## monoclinic Mg5 O6 Zn1 in No. 12, F substitutional on O (next to 4 Mg and 2 Zn), 1/12 substitution
PBE0 results
computed widest gap near the Fermi level: 4.185 eV
computed gap between filled and empty levels: 0.000 eV

## rhombohedral ordered Hf0.6Ti0.4N in No. 166, neutral Hf vacancy (site 2 of 2), supercell of 40 atoms
GGA-PBEsol results
density of states within about 0.4 eV of the Fermi level: 0.347 states/eV per atom

## W2Mo5 in C2/m, Ta substituting for Mo (site 3 of 3), 1 in 20
WC results
density of states within about 0.4 eV of the Fermi level: 0.566 states/eV per atom

## monoclinic Mo1 Nb1 S4 in No. 8, As substitutional on S (site 1 of 4), 1/24 substitution
r2SCAN+D3(BJ) results
density of states within about 0.4 eV of the Fermi level: 0.452 states/eV per atom

## zinc-blende GaP(110) surface, 7.7 Å thick film
GGA-PBEsol results
electron affinity: 4.2 eV
observed: electron affinity = 3.45 eV (single crystal, (110) face, cleaved surface, approximate preliminary value, photoemission)

## hexagonal PtSn
GGA-PBEsol results
lattice constant a: 4.124 Å
lattice constant c: 5.440 Å
observed: a = 4.101, c = 5.441 Å (diffraction)

## trigonal Al1 In1 P1 Sb1 in No. 156, neutral Sb vacancy, 36-atom cell, μ_i = μ_i(pure element)
PW91 results
remark: doubtful: it includes the strain energy of another functional's geometry
formation energy: 2.8 eV

## orthorhombic ordered NiGe0.5Si0.5 in No. 25
PW91 results
density of states within about 0.4 eV of the Fermi level: 0.316 states/eV per atom

## tetragonal Co1 Ru1 Si2 in No. 123
LDA results
computed band gap: 0.0 eV

## tetragonal B2 Fe2 Y1(100) surface in No. 139, 3.6 Å thick film
GGA-PBE results
density of states within about 0.2 eV of the Fermi level: 0.725 states/eV per atom
spin polarisation near the Fermi level: -34.84 %
largest spin moment on one atom: 1.992 μB

## spinel MnIn2O4
GGA-PBEsol results
remark: not the ground state
net magnetic moment: 0.7 μB/atom

## monoclinic ordered Ga0.2Al0.8Sb in No. 8, Te substitutional on Sb (next to 4 Al), 1/15 substitution
GGA-PBE results
computed widest gap near the Fermi level: 0.887 eV
computed gap between filled and empty levels: 0.000 eV
observed: Ga0.2Al0.8Sb (alloy, F-43m): band gap = 1.49 eV (300 K, cast ingot, p-type 8.6e17 to 2.8e18 cm-3, optical)